First-principles data

HSEsol gives chalcopyrite cadmium tin arsenide an elastic constant C33 of 82.6 GPa, an elastic constant C44 of 38.0 GPa and an elastic constant C66 of 37.0 GPa.

Measurements on Pt2Si (I4/mmm) find a formation enthalpy of -190 kJ/mol (298.15 K, calorimetry). B3LYP gives Pt2Si in I4/mmm a formation energy of -0.74 eV per atom.

In experiments on TaN (P6/mmm), the volume is 11.31 Å³/atom (diffraction). LAK gives rock-salt tantalum mononitride a volume of 10.8 Å³ per atom.

Measurements on LaIn3 (Pm-3m) find a = 4.739 Å. r2SCAN+rVV10 predicts that LaIn3 in Pm-3m, #221 has a lattice constant a of 4.737 Å.

Experimentally, Cs2CdSn3Se8 (P212121) has a = 7.934, b = 12.734, c = 18.539 Å (293 K, diffraction, on the paper's own axes). LAK gives Cs2CdSn3Se8 in P212121 a lattice constant a of 8.154 Å, a lattice constant b of 13.164 Å and a lattice constant c of 19.027 Å.

AM05 gives C15 LaRh2 in Fd-3m a formation energy of -0.65 eV per atom.

As measured, Ca3Cr2Si3O12 (Ia-3d) has a volume of 10.79 Å³/atom (diffraction). LAK predicts that uvarovite (Ca3Cr2Si3O12) has a volume of 11.0 Å³ per atom.

Measurements on MnF2 (P42/mnm) find a bulk modulus of 88.3 GPa (rutile, single crystal, 293 K, from measured elastic constants, ultrasonic light diffraction). optB86b-vdW predicts that rutile MnF2 in P42/mnm has a bulk modulus of 91 GPa.